Calculated properties

Compound, Symmetry, System, lab value, Functional, Remark, Result
AuBe, Pm-3m, -, -, DFT (LDA), doubtful, GH 65.48 GPa; Hill-averaged Young's modulus 176.0 GPa
Ga3P2As, P3m1, on the lattice of In3P2As, -, DFT (PBE), doubtful, GH 29.13 GPa; Hill-averaged Young's modulus 56.96 GPa; C11 57.53 GPa; C12 0.46 GPa; C13 -3.48 GPa; C33 61.49 GPa
BN (boron nitride), P6_3/mmc, -, "Young's modulus 33.8 GPa (hexagonal, ceramic, 298 K, hot-pressed, perpendicular to pressing direction), C11 811 GPa (hexagonal layered, inelastic x-ray scattering), C12 169 GPa (single crystal, 300 K); BN (cubic, F-43m): shear modulus 405 GPa (polycrystal, 298 K)", rVV10, -, GH 89.92 GPa; Hill-averaged Young's modulus 220.6 GPa; C11 859.1 GPa; C12 189.7 GPa; C13 -3.06 GPa
A15 Nb3Si, Pm-3n, -, -, DFT (PBE), -, GH 81.39 GPa; Hill-averaged Young's modulus 212.4 GPa; C11 317.6 GPa; C12 113.6 GPa; C44 69.96 GPa; isotropic Poisson ratio (VRH) 0.305
NiZnO2, Cm, -, -, rigid-ion Morse (force field), not the ground state, GH 35.69 GPa; Hill-averaged Young's modulus 99.11 GPa; ω_max(Γ) of the simulation cell 661.5 cm^-1; isotropic Poisson ratio (VRH) 0.389; longitudinal wave velocity of the polycrystalline aggregate 5.962 km/s; transverse sound velocity vt of the polycrystalline aggregate 2.546 km/s
NaYF4 (sodium yttrium fluoride), R-3m, -, -, DFT (LDA), -, GH 37.89 GPa; Hill-averaged Young's modulus 95.38 GPa; C11 154.2 GPa; C12 53.98 GPa; C13 35.02 GPa
In3GaTe2Se2, P3m1, -, -, PET-OMAD-S+D3(BJ) (machine-learned potential), -, GH 17.04 GPa; Hill-averaged Young's modulus 43.64 GPa; C11 64.01 GPa; C12 24.70 GPa; C13 18.04 GPa; C33 51.72 GPa
V3WSi8, Immm, -, -, MACE-MPA-0 (machine-learned potential), -, GH 132.0 GPa; Hill-averaged Young's modulus 327.3 GPa